First-principles data

Ba2TiSnO6 in P4/mmm; rigid-ion Morse (force field); volume 13.4 Å³/atom
tungsten triselenide in P6/mmm; GFN1-xTB (tight binding); volume 31.9 Å³/atom
hcp metallic rhodium; GFN1-xTB (tight binding); volume 14.4 Å³/atom; vs measured: Rh (Fm-3m): volume 13.75 Å³/atom (diffraction)
ordered CdS0.2Se0.8 in Immm; PBEsol; volume 21.9 Å³/atom
Ba2TiNbO6 in P4/mmm; PBEsol; volume 13.2 Å³/atom
face-centered cubic nickel, antiferromagnetic order between adjacent (001) planes; PBEsol; volume 10.3 Å³/atom; vs measured: Ni (Fm-3m): volume 10.94 Å³/atom (293 K, diffraction)
In4Te2SeS in P3m1; PBE+D3(BJ); volume 31.4 Å³/atom
HInO2 in Pmn21, (001) biaxial strain, ε = -1.2%; PBE; volume 10.3 Å³/atom; vs measured: unstrained HInO2 (Pmn21): volume 9.80 Å³/atom (diffraction)
MgZnSc4O8 in F-43m; PBEsol; volume 11.8 Å³/atom
hafnium disilicide in Fm-3m; LDA; volume 19.4 Å³/atom; vs measured: HfSi2 (Cmcm): volume 16.23 Å³/atom (diffraction)
CoRuNi in P3m1; PBEsol; volume 11.6 Å³/atom
CdZn2Te3 in C2221, (100) biaxial strain, ε = +0.75%; bond-order (force field); volume 29.7 Å³/atom
cubic Laves phase ZrZn2, -1% axial strain in the [001] direction; PBEsol; volume 15.9 Å³/atom; vs measured: unstrained ZrZn2 (Fd-3m): volume 16.86 Å³/atom (diffraction)
Ba2ZrTiO6 in P4/mmm, at 4 GPa; rigid-ion Morse (force field); volume 13.5 Å³/atom
InAl2GaN3Sb in P1; SevenNet-l3i5 (machine-learned potential); volume 16.3 Å³/atom
hafnium orthosilicate in P21/m; PBE; volume 11.0 Å³/atom; vs measured: HfSiO4 (I41/amd): volume 10.73 Å³/atom (diffraction)
hafnium nitride iodide in R-3m; MACE-MPA-0+D3(BJ) (machine-learned potential); volume 20.5 Å³/atom
HgMg2S2Se in P3m1; PBEsol; volume 24.7 Å³/atom
Ag2Cu3InSn2 in Pm, (100) biaxial strain, ε = -2%; PET-OMAD-S (machine-learned potential); volume 17.3 Å³/atom
Y3Sc4N7 in Cm, -1% biaxial strain in the (001) plane; SevenNet-l3i5 (machine-learned potential); volume 12.8 Å³/atom
rhombohedral elemental bismuth in R-3m; r2SCAN; volume 36.6 Å³/atom; vs measured: volume 35.38 Å³/atom (diffraction)
WReO6 in P4/mmm; PBE; volume 13.7 Å³/atom
ordered WSe1.75S0.25 in Cm, (001) biaxial strain, ε = -1%; PBE+D3(BJ); volume 19.2 Å³/atom
titania in Fd-3m, -0.8% axial strain in the [001] direction; GFN1-xTB (tight binding); volume 21.2 Å³/atom; vs measured: unstrained TiO2 (P42/mnm): volume 10.38 Å³/atom (diffraction)
SnGeSi in Cm; PBEsol; volume 25.3 Å³/atom
PdNi in Pm-3m; PBEsol; volume 12.6 Å³/atom
ordered In0.25Al0.75N in Cm; PET-MAD-S 1.6 (machine-learned potential); volume 11.6 Å³/atom
ordered MoSe1.25Te0.75 in Pm, (001) biaxial strain, ε = -1.5%; PBE+D3(BJ); volume 21.0 Å³/atom
ordered In0.75Al0.25P in P-43m, (001) biaxial strain, ε = +1.2%; SevenNet-0 (machine-learned potential); volume 25.2 Å³/atom
Mn2AlGa2 in Cmmm; PBE; volume 14.3 Å³/atom
W2MoGeSi5 in Fmm2, (001) biaxial strain, ε = +2.4%; PET-OMAD-S (machine-learned potential); volume 14.1 Å³/atom
Pb6C5Ge in Cm; PBE; volume 21.1 Å³/atom